How well do first-principles methods describe dehydroxylated pyrophyllite (Al2Si4O11)?

### Volume
| source | value | notes |
|---|---|---|
| measured | 13.06 Å³/atom | diffraction |
| measured | 13.02 Å³/atom | diffraction |
| DFT (PBE) | 14.42 Å³/atom | calculated |